compound & symmetry & case & experiment & functional & volume [Å³/atom] \\
\hline
Hf2Zr3N5 & R-3m & +0.5% uniaxial strain along [010] & - & DFT-PBE & 12.0 \\
TaW7 & #65 & - & - & DFT-r2SCAN & 16.1 \\
CaAl2Ge2 & #164 & - & volume 21.68 Å³/atom (293 K, diffraction) & PET-OMat-S (machine-learned potential) & 21.9 \\
Sr3HfTiO7 & #107 & uniaxial strain ε = -1.2% along [100] & - & PET-OMAD-S (machine-learned potential) & 13.5 \\
In2GaAlN4 & #8 & - & - & DFT-PBEsol & 13.1 \\
Zr8CN7 & #12 & - & - & PET-MAD-S 1.6 (machine-learned potential) & 12.3 \\
CoZnSiO4 & #74 & -2% (100) biaxial strain & - & PET-OMat-S (machine-learned potential) & 9.9 \\
ordered Ge0.9Si0.1 & #119 & -1.2% (001) biaxial strain & - & DFT-r2SCAN & 22.1 \\
ordered Sn0.5Si0.125Ge0.375 & #156 & +1.5% (0001) biaxial strain & - & DFT (LDA) & 27.5 \\
MgAl5 & #10 & - & - & MACE-MPA-0 (machine-learned potential) & 17.3 \\
cubic ZrAl3 & - & - & ZrAl3 (I4/mmm): volume 17.26 Å³/atom (diffraction) & DFT-PBE & 17.3 \\
In5Ga2PAs6 & R3m & -1.5% biaxial strain in the (0001) plane & - & DFT-PBEsol & 25.7 \\
B2PSb & #156 & - & - & RPBE & 15.4 \\
ordered GeS0.5Se1.5 & #5 & - & - & DFT-PBEsol & 26.0 \\
CoCu & R-3m & at 12 GPa & - & PET-OMat-S (machine-learned potential) & 10.6 \\
Na2F & P-3m1 & - & - & PET-OMat-S (machine-learned potential) & 20.4 \\
Zr3Ta3Al2C4 & P3m1 & - & - & DFT-r2SCAN & 14.5 \\
ordered Sn0.5Ge0.5O2 & #65 & - & - & DFT-PBEsol & 10.8 \\
TiNb & Cmmm & - & - & DFT-PBE & 17.6 \\
ZnSnSb2 & #122 & - & - & DFT-PBE & 32.7 \\
FeCo7 & #35 & uniaxial strain ε = -2% along [010] & - & DFT-PBE & 10.8 \\
cubic BaTiO3 & #221 & - & volume 13.14 Å³/atom (298 K, diffraction) & DFT-PBE & 13.1 \\
beta-In2Se3 & - & +1.5% (0001) biaxial strain & unstrained In2Se3 (R-3m): volume 27.85 Å³/atom (diffraction) & PBE+D3(BJ) & 25.1 \\
MgNiCo4O8 & #216 & - & - & PET-OMat-S (machine-learned potential) & 9.6 \\